HSE06@PBE predicts that zinc-blende ZnS in F-43m, no. 216 (sheared by +1.2% between the [001] and [110] axes) has a calculated lowest direct bandgap of 3.369 eV. As measured, unstrained ZnS (zinc blende, F-43m) has a band gap of 3.68 eV (direct, bulk). GFN1-xTB (tight binding) gives GeSi9 in I-4, no. 82 (biaxially strained by -0.8% in the (001) plane) a strain energy of 1.133 meV atom⁻¹ and an average in-plane stress (σ_xx + σ_yy)/2 (tensile > 0) of -1.049 GPa. DFT-PBEsol predicts that Ta2W2MoN5 (tantalum tungsten molybdenum nitride) in P3m1, no. 156 has a lattice parameter a of 2.885 Å, a c of 14.27 Å, a D_calc of 14.45 g cm⁻³, a mean NN distance of 2.180 Å, a distance from tungsten to the closest atom in its first coordination shell of 2.154 Å and a maximum distance from W to its first-shell neighbors of 2.197 Å. DFT (LDA) predicts that SnGeS2 in Cm, no. 8 (+1.5% (001) biaxial strain, out-of-plane dimension fixed) has a strain energy of 2.870 meV atom⁻¹ and an average in-plane stress (σ_xx + σ_yy)/2 (tensile > 0) of 1.599 GPa. PET-OMat-S+D3(BJ) (machine-learned potential) predicts that InGaSeTe in R3m, no. 160 (biaxially strained by +1.2% in the (0001) plane) has a lowest optical phonon frequency at Γ (imaginary shown as negative) of 39.80 cm-1. RPBE gives SrAl2ZrO6 (strontium aluminum zirconium oxide) in Imm2, no. 44 (biaxially strained by +1.6% in the (001) plane) a hole effective mass m_h* harmonically averaged over directions of 1.317 m₀. DFT (LDA) predicts that Al3P2As in Pmm2, no. 25 (sheared by +2.4% between the [001] and [100] axes) has a hole effective mass m_h* harmonically averaged over directions of 0.301 m₀. DFT-r2SCAN predicts that Pb3HfSn2O9 (lead hafnium tin oxide) in Cmmm, no. 65 (remark: doubtful: it includes the strain energy of another functional's geometry) has an enthalpy of formation of -2.04 eV/atom. DFT-PBEsol predicts that a two-dimensional crystal of yttrium chloride (YCl3) (biaxial in-plane strain ε = +1.5%) has a lowest optical phonon frequency at Γ (imaginary shown as negative) of 48.44 cm-1. PBE+U gives BaMn5O7 (barium manganese oxide) in P6_3mc, no. 186 an average volume per atom of 14.1 Å^3/atom. DFT-PBEsol gives intermetallic LiCaCu4 in Cmmm, no. 65 a D(E) averaged from about 0.2 eV below to about 0.2 eV above E_F of 0.399 states/eV per atom. SevenNet-l3i5 (machine-learned potential) predicts that SnSiO4 in F-43m, no. 216 has a Hill shear modulus of 21.03 GPa, a VRH Young's modulus of 58.89 GPa, a c11 of 112.9 GPa, a c12 of 91.06 GPa and a c44 of 32.56 GPa. rSCAN predicts that AuBi3 in P4/mmm has a D(E) averaged from about 0.2 eV below to about 0.2 eV above E_F of 0.439 states/eV per atom. DFT (LDA) predicts that Ti4Co7Ge6 in Im-3m (at 8 GPa) (remark: doubtful) has a D(E) averaged from about 0.4 eV below to about 0.4 eV above E_F of 0.551 states/eV per atom. DFT-PBEsol gives wurtzite cadmium oxide in P6_3mc, no. 186 (biaxially strained by +1% in the (11-20) plane) an average volume per atom of 16.4 Å^3/atom. Experimentally, unstrained CdO (Fm-3m) has a volume of 12.94 Å³/atom (diffraction). DFT-HSE06 gives aluminum nitride (AlN) in Fm-3m, no. 225 (biaxially strained by +1.6% in the (111) plane) a calculated bandgap of 5.71 eV. Measurements on unstrained AlN (phase not stated) find a band gap of 6.2 eV (298 K, second group's measurement, ±0.1 eV, optical absorption). DFT (LDA) predicts that SnGe (tin germanide) in P6_3mc, no. 186 (+1.6% [11-20] uniaxial strain, lateral dimensions fixed) has a lowest optical phonon frequency at Γ (imaginary shown as negative) of 40.61 cm-1. DFT-PBE gives intermetallic FeCoNi2 in Pmm2, no. 25 (under uniaxial strain of -0.5% in the [001] direction) a D(E) averaged from about 0.2 eV below to about 0.2 eV above E_F of 1.021 states/eV per atom, an average Fermi velocity of 2.647 10⁵ m/s, a spin polarization ratio near the Fermi energy of -70.20 %, a maximum spin magnetic moment on a single atom of 2.775 μB, a strain energy of 0.219 meV atom⁻¹ and an axial stress under uniaxial loading (tensile positive) of -1.163 GPa. DFT-PBEsol predicts that intermetallic La3Tl in Pm-3m, no. 221 has an average volume per atom of 30.7 Å^3/atom. When it is measured, the volume is 33.75 Å³/atom (diffraction). optB88-vdW gives niobium phosphide (NbP) in I4_1md, no. 109 (under 7.5 GPa pressure) (remark: without LO-TO splitting) a highest Γ-point phonon frequency of 401 cm-1. When NbP (I41md) at ambient pressure is measured, the highest zone-centre phonon is 391 cm⁻¹ (single crystal, Raman at room temperature). DFT-PBEsol gives BaCaSb4O12 in P-31m, no. 162 (biaxially strained by -1.6% in the (0001) plane) a strain energy of 6.914 meV atom⁻¹ and an average in-plane stress (σ_xx + σ_yy)/2 (tensile > 0) of -4.582 GPa. SevenNet-0+D3(BJ) (machine-learned potential) gives Al3As2Sb in P3m1, no. 156 (+1% (0001) biaxial strain, out-of-plane dimension fixed) a strain energy of 2.173 meV atom⁻¹ and an average in-plane stress (σ_xx + σ_yy)/2 (tensile > 0) of 1.369 GPa. r2SCAN+D3(BJ) gives Hf2ZrS5Se in P3m1, no. 156 (+1.5% (0001) biaxial strain, out-of-plane dimension fixed) a hole effective mass m_h* harmonically averaged over directions of 0.348 m₀, a strain energy of 5.190 meV atom⁻¹ and an average in-plane stress (σ_xx + σ_yy)/2 (tensile > 0) of 2.473 GPa. SevenNet-0 (machine-learned potential) gives Sn3S4Se2 in Cm, no. 8 (remark: doubtful: it includes the strain energy of another functional's geometry) an energy measured from that of the C2/m ordering with an unlike-pair fraction of 39% of 7.037 meV atom⁻¹. DFT-r2SCAN predicts that intermetallic PtNiAl3 in P3m1, no. 156 (biaxially strained by +3% in the (0001) plane) has a D(E) averaged from about 0.2 eV below to about 0.2 eV above E_F of 0.211 states/eV per atom. DFT-r2SCAN predicts that Al5P3As2 in I-4m2, no. 119 (biaxially strained by -1.5% in the (110) plane) has a strain energy of 4.068 meV atom⁻¹ and an average in-plane stress (σ_xx + σ_yy)/2 (tensile > 0) of -2.058 GPa. DFT (LDA) predicts that intermetallic FeCoNiAl in P4mm, no. 99 (sheared by +1.5% between the [100] and [001] axes) has a calculated bandgap of 0.00 eV. DFT-r2SCAN predicts that intermetallic Li3Al5 in P2/m, no. 10 has a D_calc of 2.020 g cm⁻³, a mean NN distance of 2.772 Å, a lattice parameter a of 4.987 Å, a lattice constant b of 2.793 Å, a c of 9.192 Å and an angle between the a and c axes of the conventional cell of 91.03 degrees. RPBE predicts that calcium diazenide (CaN2) in I4/mmm, no. 139 has an enthalpy of formation of -0.54 eV/atom. DFT-PBE gives PdCuIn in P3m1 an enthalpy of formation of -0.26 eV/atom. DFT-PBEsol predicts that Au2BiCl (gold bismuth chloride) in R3m, no. 160 has an average volume per atom of 26.2 Å^3/atom. DFT-PBE gives TiTaCSi in P4/mmm, no. 123 a D(E) averaged from about 0.2 eV below to about 0.2 eV above E_F of 0.449 states/eV per atom and an average Fermi velocity of 4.640 10⁵ m/s.